r2SCAN+rVV10 run on TiNb2 [#164], (10-10) slab finished: surface energy per unit area = 2.64 J/m²
Boltzmann equation in PET-MAD, on a structure that the potential relaxed and DFT didn't run on CaSi8C8 [#164], temperature: 300 finished: MLIP-BTE fraction of phonon thermal conductivity arising from intermode tunneling at 300 K = 0.37 %, four-phonon scattering fraction for heat-carrying phonons at 300 K (BTE, MLIP) = 1.8 %, mean free path above which phonons carry half of the heat at 300 K (Boltzmann transport, machine-learned potential) = 102.5 nm, lattice thermal conductivity along the a axis at 300 K from the Boltzmann transport equation with a machine learning interatomic potential = 130.44 W/m-K, MLIP-based phonon thermal conductivity in the b direction at 300 K from Boltzmann transport theory = 130.44 W/m-K, c-axis lattice thermal conductivity at 300 K from the Boltzmann transport equation with a machine-learned potential = 50.67 W/m-K
r2SCAN run on zircon-type LuVO4 [I41/amd], (100) surface finished: surface energy per unit area = 0.68 J/m²
r2SCAN run on LiHfS2 [#227] finished: shear modulus = 47 GPa, elastic modulus = 116 GPa
r2SCAN run on Sc3Pt8Ga19 [#194] finished: average volume per atom = 16.8 Å3/atom
r2SCAN run on LuAuSi [F-43m] finished: shear modulus = 42 GPa, elastic modulus = 112 GPa
HSE06 run on tristrontium tungstate [#14] finished: calculated band-gap energy = 4.61 eV
r2SCAN+U run on Mo2O3 [R-3c], temperature: 300 finished: r2SCAN+U BTE 4ph share of heat-carrying phonon scattering at T = 300 K = 2.1 %, phonon mean free path at 50% cumulative lattice thermal conductivity at 300 K (BTE, r2SCAN+U) = 103.7 nm
r2SCAN run on zinc oxide finished: volumetric mass density = 5.72 g/cm^3, energy above the convex hull of competing phases = -971 meV atom⁻¹, atomization energy per atom = 3.79 eV/atom; vs expt.: density 5.61 g/cm³ (theoretical density), cohesive energy 728.18 kJ/mol (standard enthalpy of atomisation at 298 K)
Boltzmann equation in r2SCAN run on Cu2Mg2Hg3CdGa2Te10 [#5], temperature: 300 finished: average lattice thermal conductivity at 300 K from the Boltzmann transport equation with r2SCAN = 0.82 W/m-K, lowest directional κL at 300 K (r2SCAN, phonon BTE) = 0.51 W/m-K, anisotropy factor κ_lat(max)/κ_lat(min) at T = 300 K from the BTE with the r2SCAN meta-GGA = 1.96, average relative linewidth ⟨Γ/ω⟩ at 300 K from the r2SCAN phonon Boltzmann equation = 3.72 %, wave-like tunneling fraction of the lattice thermal conductivity at 300 K from the Boltzmann transport equation with r2SCAN = 14.19 %
r2SCAN+U run on 2H-cuprous ferrite finished: magnetization M = 0.00 Bohr magnetons per atom; vs expt.: CuFeO2 (delafossite, rhombohedral, R-3m): saturation moment per atom 1.25 μB (powder, in a saturating field, 8 K, pulsed-field magnetization)
r2SCAN run on MnNiZn [Cmcm] (remark: the magnetic order is undecided) finished: magnetization M = 1.34 Bohr magnetons per atom
r2SCAN+rVV10 run on cadmium iodate [#4] finished: mean refractive index change per unit pressure = 59.82 10⁻³ per GPa, max. stress optical coefficient (SOC) = 52.1 per TPa, maximum M2 (longitudinal acoustic mode) = 156.30 10⁻¹⁵ s³/kg, Brillouin figure (n⁷p²/ρv)_max = 1213.6 10⁻⁹ m² s/kg
a learned potential, harmonic, on a structure that the potential relaxed and DFT didn't run on zirconia [#215] finished: lowest Γ-point optical phonon frequency from a machine-learned potential (negative if imaginary) = -93 cm⁻¹, ω_max(Γ) (MLIP, no LO-TO splitting) = 730 cm⁻¹, phonon ω_min over cell-doubling q (ML potential, < 0 if imaginary) = 91 cm⁻¹, most negative phonon frequency (MLIP, 0 if no imaginary modes) = -93 cm⁻¹, highest phonon frequency from a machine-learned interatomic potential = 849 cm⁻¹; vs expt.: ZrO2 (monoclinic, P21/c): highest zone-centre phonon 753 cm⁻¹ (powder, Raman spectroscopy)
HSE06 with spin-orbit coupling run on CuNbN2 [#166] finished: difference between the direct and fundamental band gaps (HSE06+SOC) = 0.33 eV, spin–orbit lowering of the HSE06 gap Eg = 0.05 eV
RPBE against the same structure relaxed again run on silica [#167], compare: structure finished: ΔE (RPBE) relative to the lower-lying structure in the trial report = 78 meV atom⁻¹
r2SCAN+U+rVV10 run on nickel orthotitanate [#227] finished: magnetization M = 0.57 Bohr magnetons per atom
r2SCAN run on Zr2CCl2 [#164] finished: ratio of the second-largest to the largest principal plasma energy = 1, solar absorption efficiency of a flat surface = 51 %, T_vis (daylight, 200 nm thick film) = 10 %, LSPR quality factor −ε′/ε″ (λ = 555 nm) = 0.00, reflectance at 555 nm = 29 %, reflectivity difference ΔR between polarisations at λ = 555 nm = 2 points
HSE06 run on CeTh7O16 [#225] finished: E_form = -3.96 eV/atom
PBEsol run on Zr2Ge [#139] finished: shear modulus = 64 GPa, elastic modulus = 165 GPa
r2SCAN+rVV10 run on LiTiIrSn [F-43m] finished: shear modulus = 77 GPa, elastic modulus = 198 GPa
B3LYP run on Li2Ti3Pt2AuAl3 [#44] finished: high-frequency dielectric constant ε∞ = 19.30, frequency of the lowest Γ-point optical mode = 91 cm⁻¹, highest Γ-point phonon frequency including LO–TO splitting = 439 cm⁻¹
r2SCAN+DMFT at 600 K with J = 1.5 eV, no U on the anions and a fixed double counting run on CoFeN2 [#115], j: 1.5, double counting: fixed, bands: r2scan, kelvin: 600, wavelength: 5000 finished: band gap in the paramagnetic state (DMFT optics) = 0.0 eV, 5000 nm optical reflectivity within DMFT = 89 %, DMFT-calculated linear absorption coefficient for 5000 nm light = 39.6 per μm, DMFT optical spectral weight below 0.5 eV relative to band theory = 79 %, DMFT solar absorptance of a flat metal surface = 32 %, DMFT-calculated visible light transmission (VLT) through a 10 nm metal layer = 25 %
r2SCAN run on Y2Co3Al9 [Cmcm] finished: calculated band-gap energy = 0.00 eV